Compound  Symmetry  System  Method  Cell volume per atom [A^3/atom]  experiment
S  R-3m  -  SCAN+rVV10  22.1  S (Fddd): volume = 25.78 Å³/atom (diffraction)
trigonal Hg₂In₂MgSr  P3̄m1  -  HSE06  26.7  -
trigonal S₂SnZn  P3m1  -  PBEsol+D3(BJ)  21.6  -
Sn5Si3Ge2  Cm  -  PBEsol  27.4  -
monoclinic Nb₂Pt₂S₆SeTe  Cm  -  PBEsol  19.6  -
tetragonal Hf₄MgN₅  I4/m  uniaxially strained by +0.75% along [001]  r²SCAN  11.3  -
rhombohedral CoFe₇  R3̄m  -  EAM (force field)  11.7  -
rhombohedral AgAl₄Co₂  R3̄m  spin polarization neglected  PBEsol  13.7  -
hexagonal OS₃Sb₃  P6₃/m  -  MACE-MPA-0 (machine-learned potential)  25.4  -
tetragonal Ca₄GeMg₄Si₃  I4mm  (001) plane strained biaxially by +1.5%  SOGGA11  26.0  -
C20H16Br4InS8Se8  P-1  -  r2SCAN+D4  16.2  -
rhombohedral AuCo₂Sn₄  R3̄m  2.5 GPa  PBEsol  18.6  -
Pd3Cu7  C2/m  -  r2SCAN+D3(BJ)  12.3  -
rhombohedral Bi₂Se₂Te  R3m  (0001) plane strained biaxially by +3%  HSE06+D3  31.5  unstrained Bi2Se2Te (R-3m): volume = 29.43 Å³/atom (diffraction)
orthorhombic Ba₂CoCuN₂  Pmmm  -  PET-OMat-S (machine-learned potential)  19.4  -
SO2  Aea2  -  r2SCAN+D3(BJ)  16.9  volume = 18.45 Å³/atom (143 K, diffraction)
tetragonal CoCs₅O₂Se  P4/mmm  -  r²SCAN  36.5  -
orthorhombic Pd₃Pt₃Rh₂  C222  -  PBEsol  14.4  -
SnPbSeTe  P4/nmm  +0.75% biaxial strain in the (001) plane  rev-vdW-DF2  31.2  -
triclinic nitrogen dioxide (NO₂)  P1̄  4.5 GPa  LDA  9.4  NO2 (P21/c) at ambient pressure: volume = 13.54 Å³/atom (228 K, diffraction)
Y4SnPTe2  P2/m  P2/m order with 46% unlike pairs  PBEsol  26.9  -
cubic NbSb  P2₁3  -  HSE06  19.7  -
monoclinic C₇H₄I₂Se  P2₁/m  -  PET-MAD-S 1.6+D3(BJ) (machine-learned potential)  15.9  -
U3Si  I4/mcm  +1.2% biaxial strain in the (100) plane  PET-MAD-S 1.6 (machine-learned potential)  19.0  unstrained U3Si (I4/mcm): volume = 19.77 Å³/atom (diffraction)
Re2GaC  P63/mmc  at 2.5 GPa  PBEsol  12.2  -
rhombohedral NiRuSi₃W  R3m  -  r²SCAN  14.7  -
Fe5Ge  P4/mmm  -  r²SCAN  12.1  -
Li2VF6  P-31m  -  PBEsol  9.9  -
tetragonal BiInSc  P4/nmm  -  LDA  25.2  -
AsOF  Pnma  -  PBEsol+D3(BJ)  13.5  -
tetragonal GaHg₂LiSe₄  I4̄  -  WC  26.0  -
orthorhombic Pb₂SeSn₂Te₃  Cmmm  3 GPa  TM  29.5  -